Calculated properties

Within EAM (force field), Ti2TaMoAl12 (P4/mmm) ([110]–[001] shear strain: +1.5%) (remark: doubtful: it relaxed to a cell whose proportions differ from the given one's by over 8%) is found to have a total energy per atom referenced to zero strain of 0.350 meV/atom and a shearing stress of 0.442 GPa.
SrTi3O6 (P4/mmm) was studied in DFT (LDA), where its net magnetic moment μ equals 0.17 Bohr magnetons per atom.
Within DFT-PBEsol, NiPtAg6Cu8 (Pm) (+1.2% (010) biaxial strain) is found to have a unit cell dimension a of 4.722 angstrom, a b lattice parameter of 2.680 angstrom, a unit-cell parameter c of 17.54 angstrom, a ρ_calc of 10.58 g/cm^3, a mean NN distance of 2.577 angstrom and a d_min(Pt–first shell) of 2.578 angstrom.
Within PET-OMAD-S+D3(BJ) (machine-learned potential), YSc2N3 (C2/m) (C2/m order with 44% unlike pairs) is found to have an enthalpy of formation of -2.11 eV per atom.
Within DFT-PBE, AgCu5Sn2 (Pm) (+1% biaxial strain in the (001) plane) is found to have a calculated bandgap energy of 0.00 eV.
An atomically thin sheet of tellurium dioxide was studied in PBEsol+SOC, where its E_vac − E_VBM equals 6.12 eV.
Within DFT (r2SCAN), PbTi2SnO6 (P4mm) is found to have a mh* (harmonic average over directions) of 0.516 m_e.
MgSnCTe (R3m) was studied in DFT-PBEsol, where its N(E) within ~0.2 eV of EF equals 0.170 states/eV per atom and its mean carrier speed at the Fermi energy equals 2.879 10⁵ m/s.
Within PBE+D3(BJ), SnSeTe (P3m1) is found to have a N(E) within ~0.2 eV of EF of 0.518 states/eV per atom and a mean carrier speed at the Fermi energy of 7.234 10⁵ m/s.
Within DFT (LDA), Nb3MoCo8 (P-4m2) is found to have a N(E) within ~0.4 eV of EF of 1.666 states/eV per atom and a maximum atom-resolved spin moment of 0.000 μ_B.
Within DFT (r2SCAN), ordered Hg0.5Zn0.5S0.5Te0.5 (P3m1) (+0.75% (0001) biaxial strain) is found to have a unit cell dimension a of 4.295 angstrom, a unit-cell parameter c of 13.81 angstrom, a ρ_calc of 6.409 g/cm^3, a mean NN distance of 2.538 angstrom, a d_min(Hg–first shell) of 2.560 angstrom and a largest Hg–ligand distance in the first coordination shell of 2.825 angstrom.
Within DFT-PBEsol, ordered Si0.5Sn0.5 (P63mc) (pressure: 6 GPa) is found to have a relative volume change of -7.725 %.
Within DFT-PBEsol, C15 ThRu2 (+2% (001) biaxial strain) is found to have a volume of 18.1 Å^3/atom. When unstrained ThRu2 (Fd-3m) is measured, the volume is 18.67 Å³/atom (diffraction).
Within DFT-PBE, lanthanum lutetium oxide (P3m1) (remark: doubtful: the cell is unstable against strain in DFT) is found to have an elastic stiffness coefficient c11 of 205.4 GPa, an elastic stiffness coefficient c12 of 141.2 GPa, an elastic stiffness coefficient c13 of 77.29 GPa, an elastic stiffness coefficient c33 of 141.7 GPa and an elastic stiffness coefficient c44 of 62.29 GPa.
Within PBE+U, EuFe6Al6 (Immm) is found to have a calculated k-mesh bandgap (can be wider than the actual bandgap, values under 0.1 eV given as 0) of 0.00 eV.
cubic yttrium oxyfluoride (F-43m) was studied in DFT-PBEsol, where its enthalpy of formation equals -3.91 eV per atom. As measured, YOF (R-3m) has a formation enthalpy of -1235 kJ/mol (powder, 298 K, oxide melt drop solution calorimetry).
CdSnSi2O6 (C2/c) ((001) in-plane biaxial strain of +2.4%, no out-of-plane cell relaxation) was studied in DFT (r2SCAN), where its mean NN distance equals 1.758 angstrom, its d_min(Cd–first shell) equals 2.273 angstrom and its largest Cd–ligand distance in the first coordination shell equals 2.515 angstrom.
Within GFN1-xTB (tight binding), wurtzite SiGe (P63mc) (remark: without LO-TO splitting) is found to have a highest Γ-point phonon frequency of 333 cm-1. In experiments on Si0.5Ge0.5 (diamond-type random alloy, Fd-3m), the highest zone-centre phonon is 490 cm⁻¹ (film, 300 K, Raman scattering).
Within PBE+D3, lithium bismuthate (R-3) is found to have an enthalpy of formation of -1.20 eV per atom.
Within DFT-PBE, HfVAlC (P3m1) (P3m1-ordered, unlike-pair fraction 50%) is found to have a N(E) within ~0.4 eV of EF of 0.512 states/eV per atom and a total energy with respect to the P-3m1 configuration with 0% unlike-atom pairs of 0.117 meV/atom.
NbC (P-6m2) was studied in DFT-PBE, where its N(E) within ~0.2 eV of EF equals 0.834 states/eV per atom and its mean carrier speed at the Fermi energy equals 3.594 10⁵ m/s.
Ge2SeS (Pmc21) was studied in HSE06@PBE, where its calculated bandgap energy equals 1.48 eV. Experiment gives Ge2SeS (alloy, Pnma) a band gap of 1.38 eV (polarised absorption and photoreflectance).
InPb2N (P63/mmc) (in the InSn2N lattice) was studied in DFT-PBE (remark: doubtful), where its N(E) within ~0.2 eV of EF equals 0.359 states/eV per atom.
Within PET-OMat-S (machine-learned potential), Y2Sc3InSb6 (Cm) is found to have a lowest Γ-point phonon frequency excluding acoustic modes (imaginary reported as negative) of 36.34 cm-1.